DFT results

At the PBE+D3(BJ) level, MnC2O6 (P21/c) (+2.4% biaxial strain in the (001) plane) shows a magnetization M of 0.33 μB per atom.
At the DFT-PBE level, LiPd2FeO4 (C2/m, monoclinic) shows a magnetization M of 0.29 μB per atom.
According to MS2, V3O4 (Fd-3m) (+2.4% biaxial strain in the (001) plane, other dimensions held) has a magnetization M of 1.00 μB per atom.
According to DFT-PBEsol, K4CuCrS4 (I222, orthorhombic) ((001) biaxial strain, ε = +2%) has a magnetization M of 0.30 μB per atom.
According to DFT-PBE, FeCo3PtNi3 (P-4m2, tetragonal) has a magnetization M of 1.28 μB per atom.
At the PBE+U level, AlB2-type HoB2 ((0001) biaxial strain, ε = +1%) shows a magnetization M of 1.35 μB per atom. In experiments on unstrained HoB2 (P6/mmm), the saturation moment per atom is 3.003 μB (single crystal, 2 K, SQUID magnetization at 5 T along the easy axis).
According to DFT-r2SCAN, W4VN5 (I4/m, tetragonal) (pressurized to 3 GPa) has a magnetization M of 0.24 μB per atom.
According to PBE+U, LiEuGdTe3 (Pnma, orthorhombic) has a magnetization M of 0.00 μB per atom.
At the DFT (LDA) level, CaMnS2 (R3m, rhombohedral) (remark: not the ground state) shows a magnetization M of 1.25 μB per atom.
According to DFT-PBEsol, MnZnTe2 (P-4m2, tetragonal) has a magnetization M of 0.00 μB per atom.
At the DFT (LDA) level, HgMnSSe (Cm, monoclinic) ((001) biaxial strain, ε = +3%) shows a magnetization M of 0.00 μB per atom.
According to DFT-PBEsol, Pb2ZrFeO6 (Fm-3m) has a magnetization M of 0.20 μB per atom.